Simulation summary

| Crystal | Space group | System | Theory | Remark | Result | observed |
|---|---|---|---|---|---|---|
| monoclinic molybdenum pentafluoride | C2/c | - | HSE06 | - | computed widest band gap in the vicinity of the Fermi level 2.998 eV; computed gap between the highest occupied and lowest unoccupied levels 1.877 eV; max. atomic spin moment ms 0.589 μ_B | - |
| monoclinic Fr2Tl3I5 | C2/m | - | HSE06 | - | computed widest band gap in the vicinity of the Fermi level 3.560 eV; computed gap between the highest occupied and lowest unoccupied levels 3.560 eV | - |
| hexagonal NaY3SiS7 | P6_3 | - | HSE06 | - | computed widest band gap in the vicinity of the Fermi level 3.127 eV; computed gap between the highest occupied and lowest unoccupied levels 3.127 eV | - |
| monoclinic La4LuScO9 | Cm | Cl_O defect (site 1 of 9), 1 out of 18 | HSE12s | - | computed widest band gap in the vicinity of the Fermi level 3.845 eV; computed gap between the highest occupied and lowest unoccupied levels 1.345 eV; total spin moment per cell 1 μ_B | - |
| Na3InCl6 | R3 | Hg substituting for Na (site 3 of 3), 1 in 9 | DD-RSH-CAM | - | computed widest band gap in the vicinity of the Fermi level 2.658 eV; computed gap between the highest occupied and lowest unoccupied levels 2.606 eV; total spin moment per cell 1 μ_B; max. atomic spin moment ms 0.509 μ_B | - |
| triclinic Sn4Ge4SeTe7 | P1 | neutral Vac_Sn defect (site 1 of 4), 32-atom host supercell | r2SCAN | - | computed widest band gap in the vicinity of the Fermi level 0.638 eV; computed gap between the highest occupied and lowest unoccupied levels 0.000 eV | - |
| CaAl2O4 | P21/m | Br substituting for O (site 3 of 4), 1 in 16 | LDA | - | computed widest band gap in the vicinity of the Fermi level 4.191 eV; computed gap between the highest occupied and lowest unoccupied levels 0.231 eV | - |
| triclinic MgPb2SnS4 | P-1 | Bi_Mg defect, 1 out of 4 | LDA (VWN) | - | computed widest band gap in the vicinity of the Fermi level 0.326 eV; computed gap between the highest occupied and lowest unoccupied levels 0.000 eV | - |
| orthorhombic Ga2GeO5 | Pnnm | Be_Ga defect (6-fold site), 1 out of 8 | HISS | doubtful | computed widest band gap in the vicinity of the Fermi level 4.323 eV | - |
| tetragonal Cs3ZnH5 | I4/mcm | - | B3LYP | - | computed widest band gap in the vicinity of the Fermi level 4.344 eV; computed gap between the highest occupied and lowest unoccupied levels 4.344 eV | - |
| monoclinic Cd4Se3Te | Pc | Sb_Te defect, 1 out of 4 | r2SCAN | - | computed widest band gap in the vicinity of the Fermi level 0.639 eV; computed gap between the highest occupied and lowest unoccupied levels 0.000 eV | - |
| orthorhombic copper(I) dicyanamide | Cmcm | - | GW (G₀W₀@r2SCAN) | - | computed widest band gap in the vicinity of the Fermi level 3.424 eV; computed gap between the highest occupied and lowest unoccupied levels 3.424 eV | - |
| trigonal NaMgCuF6 | P312 | neutral Cu_i defect, 27-atom host supercell | HSE06 | doubtful | computed widest band gap in the vicinity of the Fermi level 3.141 eV | - |
| tetragonal LiSr2CuO4 | P4/mmm | neutral Cu_Li defect, 32-atom host supercell | HSE06 | - | computed widest band gap in the vicinity of the Fermi level 0.537 eV | - |
| monoclinic Cd5B3O9Cl | Cm | neutral Cd_i defect, 36-atom host supercell | DD-r2SCANH | - | computed widest band gap in the vicinity of the Fermi level 3.228 eV; computed gap between the highest occupied and lowest unoccupied levels 3.228 eV | - |
| trigonal BaCuO6I | P312 | S_O defect, 16.7% S substitution | HSE06 | - | computed widest band gap in the vicinity of the Fermi level 1.945 eV; computed gap between the highest occupied and lowest unoccupied levels 1.860 eV; total spin moment per cell 2 μ_B; max. atomic spin moment ms 0.961 μ_B | - |
| rhombohedral YInSe3 | R3c | neutral Vac_Se defect, 30-atom host supercell | DD-r2SCANH | - | computed widest band gap in the vicinity of the Fermi level 1.767 eV; computed gap between the highest occupied and lowest unoccupied levels 1.767 eV | - |
| hexagonal cadmium telluride | - | neutral Cd_Te defect, 36-atom host supercell | r2SCAN | doubtful: the moment doesn't fit the electron count, so bands are partly filled on this k-mesh | computed widest band gap in the vicinity of the Fermi level 0.885 eV; computed gap between the highest occupied and lowest unoccupied levels 0.000 eV | CdTe (P63mc): band gap 1.47 eV (film, UV-Vis absorption) |
| monoclinic CaCdI4 | C2/m | Se_I defect (next to 1 Ca and 2 Cd), 1 out of 24 | HSE06+D3(BJ) | - | computed widest band gap in the vicinity of the Fermi level 1.836 eV; computed gap between the highest occupied and lowest unoccupied levels 1.368 eV; total spin moment per cell 1 μ_B; max. atomic spin moment ms 0.478 μ_B | - |
| rhombohedral Ga4Al3As7 | R3 | neutral Ga_As defect (next to 2 Al and 2 Ga), 56-atom host supercell | PBEsol+D3 | - | computed widest band gap in the vicinity of the Fermi level 0.692 eV; computed gap between the highest occupied and lowest unoccupied levels 0.000 eV | - |
| orthorhombic Fr2CdSe2 | Ibam | neutral H_i defect, 30-atom host supercell | r2SCAN+D3(BJ)-ATM | - | computed widest band gap in the vicinity of the Fermi level 1.097 eV; computed gap between the highest occupied and lowest unoccupied levels 1.097 eV | - |
| α-silicon nitride | - | Pd_Si defect (site 1 of 2), 1 out of 12 | B3PW91 | - | computed widest band gap in the vicinity of the Fermi level 2.403 eV; computed gap between the highest occupied and lowest unoccupied levels 1.700 eV | undoped Si3N4 (P31c): optical gap 5.6 eV (powder, diffuse reflectance edge) |
| rhombohedral NaICl2 | R-3m | neutral I_Na defect, 28-atom host supercell | DD-r2SCANH | doubtful | computed widest band gap in the vicinity of the Fermi level 1.959 eV; computed gap between the highest occupied and lowest unoccupied levels 1.959 eV | - |
| Zn7S2Te5 | R3m | - | HSE06 | - | computed widest band gap in the vicinity of the Fermi level 1.312 eV; computed gap between the highest occupied and lowest unoccupied levels 1.312 eV | - |